Calculated properties

cubic strontium yttrium niobate (Fm3̄m, no. 225) by DD-r2SCANH with spin-orbit coupling => calculated energy band gap 5.52 eV [lab value: Sr2YNbO6 (P21/c): band gap = 3.9 eV (powder, diffuse reflectance)]
AgCdGaTe3 (Cc) by hybrid DFT (HSE06) => calculated energy band gap 1.03 eV
hexagonal ErPdIn (P6̄2m, no. 189) by DFT (r2SCAN) (remark: 4f levels left out) => calculated energy band gap 0.00 eV
Na3Cd11 (Immm) by r2SCAN+rVV10 => calculated energy band gap 0.00 eV
LiGaSi2O6 (C2/c) by an optimally tuned hybrid with spin-orbit coupling => calculated energy band gap 8.33 eV
monoclinic silicon disulfide (P2₁/c, no. 14) by hybrid DFT (HSE06) => calculated energy band gap 4.12 eV
γ-indium(III) selenide by r2SCAN+rVV10 => calculated energy band gap 1.49 eV [lab value: band gap = 1.81 eV (γ)]
trigonal KGaPH (P3m1, no. 156) by hybrid DFT (HSE06) => calculated energy band gap 2.71 eV
tetragonal Al₂BiAs (I4̄2d, no. 122) by hybrid DFT (HSE06) => calculated energy band gap 1.40 eV
rhombohedral Ca₄SiO₆ (R3̄c, no. 167) by DFT (r2SCAN) => calculated energy band gap 4.73 eV
Al6Ge5 (R-3c) by DD-r2SCANH with spin-orbit coupling => calculated energy band gap 0.75 eV
orthorhombic Ba₂YGaTe₅ (Cmc2₁, no. 36) by hybrid DFT (HSE06) => calculated energy band gap 1.08 eV [lab value: band gap = 1.08 eV (powder, diffuse reflectance)]